First-principles data

Crystal & Symmetry & expt. & Theory & Volume [Å³ per atom] \\
\hline
SrMgSb₂ & P4/nmm, tetragonal & - & r²SCAN & 30.2 \\
SrMg₄Se₅ & Imm2, orthorhombic & - & r²SCAN & 28.0 \\
Zr₂PCl₂ & R3̄m, rhombohedral & - & LDA & 20.3 \\
Mg₃ZnO₄ & Pm3̄m, cubic & - & r²SCAN & 9.4 \\
Ca4NiCd & F-43m & - & r²SCAN & 29.4 \\
RaAu & Fm-3m & - & r²SCAN & 39.7 \\
LiCa2CuSb4 & P-4m2 & - & r²SCAN+rVV10 & 24.1 \\
GaSnSbO₆ & P312, trigonal & - & HSE & 11.0 \\
LiCu2Ga & Fm-3m & - & r²SCAN & 12.3 \\
LaCuGa₆ & P4/mmm, tetragonal & - & r²SCAN & 18.5 \\
Sb₂SeI & P3̄m1, trigonal & - & rev-vdW-DF2 & 32.5 \\
Ag₃GeS₃Cl & Cmc2₁, orthorhombic & - & r²SCAN & 23.0 \\
Li₂ZnMo₂N₄ & R3̄m, rhombohedral & - & r²SCAN & 9.2 \\
LiTaNF₃ & P1, triclinic & - & r²SCAN+D4 & 12.9 \\
Lu₃S₄ & I4/mmm, tetragonal & - & r²SCAN & 21.8 \\
CaMnZnAs2 & P3m1 & - & r²SCAN & 21.2 \\
GaSe & C2/m & GaSe (P63/mmc): volume 24.24 Å³/atom (diffraction) & r²SCAN+rVV10 & 25.0 \\
ScPdZn & Cmcm & - & r²SCAN & 17.1 \\
Sc₄Se₃S & R3̄m, rhombohedral & - & r²SCAN & 19.7 \\
BaHgO₂ & R3̄m, rhombohedral & BaHgO2 (P6322): volume 20.59 Å³/atom (diffraction) & r²SCANh & 23.7 \\
Rb2AgGaF6 & Fm-3m & - & HSE & 16.5 \\
LiThTeF3 & P-6m2 & - & r²SCAN & 18.1 \\
LaRh₂Ge₂ & I4/mmm, tetragonal & - & r²SCAN & 18.7 \\
NaSn₂F₅ & Ccce, orthorhombic & NaSn2F5 (P42/nbc): volume 17.40 Å³/atom (diffraction) & r²SCAN+rVV10 & 15.7 \\
Li4Ni3Zn3 & R-3m & - & r²SCAN & 12.2 \\
NaLi2Br3 & Cc & - & r²SCAN & 27.2 \\
CaLa2GeCl4 & R-3m & - & r²SCAN+rVV10 & 29.2 \\
Ca₂N & R3̄m, rhombohedral & volume 24.02 Å³/atom (298 K, diffraction) & r²SCAN & 24.0 \\
La₂PSe & R3̄m, rhombohedral & - & r²SCAN+rVV10 & 27.9 \\
LuTa₃C₃N & P4/nmm, tetragonal & - & LDA & 11.1 \\
BaTeO3 & C2/c & BaTeO3 (P21/m): volume 18.76 Å³/atom (diffraction) & r²SCAN & 18.9 \\
CdPo & F4̄3m, cubic & volume 37.01 Å³/atom (diffraction) & r²SCAN & 38.5 \\